DFT results

With PBE0@PBE, we obtain for a sheet of MoSSe [P-3m1] (2 layers) a calculated smallest direct gap of 2.232 eV.

With optB86b-vdW, we obtain for a sheet of BN [P-6m2] (3 layers) a calculated smallest direct gap of 4.527 eV. In experiments on BN (hexagonal (h-BN), P63/mmc), the smallest direct gap is 6.4 eV (film, 300 K, photocurrent spectroscopy).

With DFT (PBEsol), we obtain for a (100) slab of gallium aluminum phosphide (Ga₂AlP₃) [Imm2] (5.8 Å thick) a calculated smallest direct gap of 0.698 eV.

Calculations on the zinc-blende tin carbide (110) surface (8.9 Å thick hydrogen-passivated film) with HSE06+D3(BJ) yield a calculated smallest direct gap of 2.693 eV.

Calculations on the calcium carbide-I (110) surface (10.8 Å thick) with PBEsol+D3 yield a calculated smallest direct gap of 1.698 eV.

With HSE06@PBE, we obtain for the (11-20) surface of CaSrF4 [R-3m] (5.9 Å film) a calculated smallest direct gap of 7.290 eV.

With HSE06@PBE, we obtain for a two-dimensional (2D) nanosheet of 2H-tungsten disulfide (1 layer thick) a calculated smallest direct gap of 2.421 eV. As measured, bulk WS2 (P63/mmc) has a smallest direct gap of 1.98 eV (300 K, A exciton transition energy, exciton binding not added).

Calculations on a sheet of 2H-MoTe2 [P63/mmc] (2 layers) with rev-vdW-DF2 yield a calculated smallest direct gap of 1.054 eV. When bulk MoTe2 (P63/mmc) is measured, the smallest direct gap is 1.03 eV (room-temperature photoluminescence).

Calculations on the (010) surface of GaAlSe3 [Cm] (7.6 Å film) with HSE06@PBE yield a calculated smallest direct gap of 1.835 eV.

Calculations on the β-silicon nitride (0001) surface (4.4 Å thick) with hybrid DFT (HSE06) yield a calculated smallest direct gap of 2.523 eV. In the lab, bulk Si3N4 (cubic spinel, Fd-3m) shows a band gap of 4.8 eV (powder, soft X-ray absorption and emission spectroscopy).

With HSE06@PBE, we obtain for a two-dimensional (2D) nanosheet of InTe (indium monotelluride) [R3m] (number of layers: 2) a calculated smallest direct gap of 1.551 eV. Experiment gives InTe (P63/mmc) a band gap of 1.8 eV (film, 2 layers, scanning tunnelling spectroscopy).

Calculations on the beta-InGaO₃ (100) surface (6.3 Å thick) with HSE06@PBE (remark: doubtful: differences from other cells or methods may come from unequal k-meshes, smearings or other settings) yield a calculated smallest direct gap of 3.577 eV. When bulk InGaO3 (β-Ga2O3 type, C2/m) is measured, the band gap is 3.3 eV (approximate).

Calculations on the (11-20) surface of CuPt-ordered GaAlAs2 [R3m] (8.1 Å film) with HSE06@PBE yield a calculated smallest direct gap of 2.161 eV.

With HSEsol, we obtain for the rock-salt zinc oxide (001) surface [Fm3̄m] (4.3 Å thick) a calculated smallest direct gap of 3.770 eV. In experiments on bulk ZnO (P63mc), the band gap is 3.2 eV (bulk).

Calculations on a two-dimensional (2D) nanosheet of TiS₃ (titanium trisulfide) [P2₁/m] (number of layers: 3) with DFT (LDA) yield a calculated smallest direct gap of 0.172 eV. As measured, bulk TiS3 (P21/m) has a band gap of 1.3 eV.

With PBE+D3, we obtain for a two-dimensional (2D) nanosheet of Bi₂Sb₂SeTe₅ [Cm] (1 layer thick) a calculated smallest direct gap of 1.121 eV.

Calculations on the alpha-quartz silica (0001) surface [P3₂21] (9.2 Å thick) with LAK yield a calculated smallest direct gap of 4.168 eV. Experiment gives bulk SiO2 (P42/mnm) an optical gap of 8.75 eV (single crystal, 290 K, optical absorption threshold).

With PBE0@PBE, we obtain for a two-dimensional (2D) nanosheet of hafnium zirconium selenide (HfZr₃Se₈) [P3̄m1] (number of layers: 3) a calculated smallest direct gap of 1.739 eV.

With DFT (LDA), we obtain for the chalcopyrite cadmium germanium arsenide (110) surface [I4̄2d] (4.2 Å thick) a calculated smallest direct gap of 1.018 eV. As measured, bulk CdGeAs2 (I-42d) has a band gap of 0.53 eV (0 K).

With HSE06@PBE, we obtain for a sheet of HfS3 [P21/m] (2 layers) a calculated smallest direct gap of 2.059 eV. As measured, HfS3 (monoclinic ZrSe3-type, P21/m) has a smallest direct gap of 2.3 eV (nanostructure, UV-vis-NIR absorption).

Calculations on a (112̄0)-oriented slab of indium gallium nitride (InGaN₂) (around 8 Å in thickness, indices relative to the ordered structure's axes) with DFT (PBE) yield a calculated smallest direct gap of 0.803 eV.

With DFT (PBE), we obtain for a (110)-oriented slab of CsI (cesium iodide) (thickness ≈ 10 Å, Rb substituted for the outermost Cs) a calculated smallest direct gap of 2.999 eV.

Calculations on a two-dimensional (2D) nanosheet of δ-gallium selenide [P6₃mc] (number of layers: 3) with GLLB-SC yield a calculated smallest direct gap of 2.127 eV. Experimentally, GaSe (P63mc) has a band gap of 2.3 eV (film, 3 layers, 77 K, scanning tunnelling spectroscopy).

With DFT (PBEsol), we obtain for scandium aluminum nitride (ScAlN₂) [C2/m] a calculated smallest direct gap of 1.618 eV.

Calculations on TlSbSn₂O₆ [Amm2] with DFT (PBEsol) yield a calculated smallest direct gap of 1.288 eV.

With DFT (PBE), we obtain for the SnGeO₄ (100) surface [Pmn2₁] (9.3 Å thick) a calculated smallest direct gap of 0.396 eV.

Calculations on the SiGe (110) surface [C2/c] (9.9 Å thick hydrogen-passivated film) with HSE06@PBE yield a calculated smallest direct gap of 2.336 eV.

Calculations on the (001) surface of GeSiO4 [P21] (14.1 Å film) with HSE06@PBE yield a calculated smallest direct gap of 4.585 eV.

With DFT (PBE), we obtain for a (001) slab of Si (silicon) [Ia3̄] (6.7 Å thick hydrogen-passivated film) a calculated smallest direct gap of 1.137 eV. Experiment gives bulk Si (Ia-3) a band gap of 0.03 eV (far-infrared transmission).

With DFT (PBE), we obtain for the (010) surface of Al6AsP2Sb3 [Cm] (12.4 Å film) a calculated smallest direct gap of 1.139 eV.

Calculations on the Ge₄Si (100) surface [C2/m] (17.4 Å thick hydrogen-passivated film) with DFT (PBE) yield a calculated smallest direct gap of 0.840 eV. Measurements on Si0.2Ge0.8 (hexagonal (lonsdaleite, 2H) random alloy, P63/mmc) find a band gap of 0.57 eV (nanostructure, 4 K, photoluminescence).

With DFT (PBE), we obtain for the t-tellurium (0001) surface (11.9 Å thick) (remark: doubtful) a calculated smallest direct gap of 0.698 eV. Experimentally, bulk Te (P3221) has a band gap of 0.33 eV.